DFT results

According to PBEsol, at 300 K with vibrations, Ti2CH (R-3m) has a volume at 300 K with vibrations by PBEsol of 10.07 Å³ per atom. According to PBEsol, at 300 K with vibrations, Y4MgRh6Ge6 (Im-3m) has a volume at 300 K with vibrations by PBEsol of 17.81 Å³ per atom. According to PBEsol, at 300 K with vibrations, PrRhAs (I41md) has a volume at 300 K with vibrations by PBEsol of 21.15 Å³ per atom. According to PBEsol, at 300 K with vibrations, Ac3Po4 (I-43d) has a volume at 300 K with vibrations by PBEsol of 36.99 Å³ per atom. According to PBEsol, at 300 K with vibrations, KSmO2 (R-3m) has a volume at 300 K with vibrations by PBEsol of 17.03 Å³ per atom. At the PBEsol, at 300 K with vibrations level, La3HfSb5 (P63/mcm) shows a volume at 300 K with vibrations by PBEsol of 27.64 Å³ per atom. At the PBEsol, at 300 K with vibrations level, Y5NiPb3 (P63/mcm) shows a volume at 300 K with vibrations by PBEsol of 26.36 Å³ per atom. According to PBEsol, at 300 K with vibrations, DyRhBi (F-43m) has a volume at 300 K with vibrations by PBEsol of 23.82 Å³ per atom. According to PBEsol, at 300 K with vibrations, Zr5Bi3As (P63/mcm) has a volume at 300 K with vibrations by PBEsol of 22.04 Å³ per atom. At the PBEsol, at 300 K with vibrations level, YHgTlPb (P42/mmc) shows a volume at 300 K with vibrations by PBEsol of 25.61 Å³ per atom. At the PBEsol, at 300 K with vibrations level, Y3PaC2H4 (P-3m1) shows a volume at 300 K with vibrations by PBEsol of 13.53 Å³ per atom. According to PBEsol, at 300 K with vibrations, Sc2CSb (P63/mmc) has a volume at 300 K with vibrations by PBEsol of 17.73 Å³ per atom. At the PBEsol, at 300 K with vibrations level, Li2MnZr2Br12 (P-31m) shows a volume at 300 K with vibrations by PBEsol of 29.26 Å³ per atom. According to PBEsol, at 300 K with vibrations, ZrRhBi (F-43m) has a volume at 300 K with vibrations by PBEsol of 21.61 Å³ per atom. According to PBEsol, at 300 K with vibrations, SmB2C2 (P4/mbm) has a volume at 300 K with vibrations by PBEsol of 10.57 Å³ per atom. According to PBEsol, at 300 K with vibrations, BaAu5 (P6/mmm) has a volume at 300 K with vibrations by PBEsol of 21.70 Å³ per atom. In the lab, it shows a volume of 21.23 Å³/atom (diffraction). According to PBEsol, at 300 K with vibrations, LaFe4P12 (Im-3) has a volume at 300 K with vibrations by PBEsol of 13.76 Å³ per atom. In experiments on LaFe4P12 (Im-3), the volume is 14.13 Å³/atom (diffraction). According to PBEsol, at 300 K with vibrations, AlB2-type scandium diboride (P6/mmm) has a volume at 300 K with vibrations by PBEsol of 9.94 Å³ per atom. Measurements on it find a volume of 10.08 Å³/atom (diffraction). At the PBEsol, at 300 K with vibrations level, MgTi2CN2 (P-3m1) shows a volume at 300 K with vibrations by PBEsol of 9.89 Å³ per atom. At the PBEsol, at 300 K with vibrations level, HfAuAl (F-43m) shows a volume at 300 K with vibrations by PBEsol of 20.21 Å³ per atom. According to PBEsol, at 300 K with vibrations, Pr3Mg2Au3Pb (Amm2) has a volume at 300 K with vibrations by PBEsol of 24.58 Å³ per atom. According to PBEsol, at 300 K with vibrations, Y2Hg3Pb3 (Pmmm) has a volume at 300 K with vibrations by PBEsol of 25.29 Å³ per atom. At the PBEsol, at 300 K with vibrations level, Gd3Co7Ni2B6 (Cmmm) shows a volume at 300 K with vibrations by PBEsol of 10.77 Å³ per atom. According to PBEsol, at 300 K with vibrations, TiP2OS6 (Fdd2) has a volume at 300 K with vibrations by PBEsol of 29.75 Å³ per atom.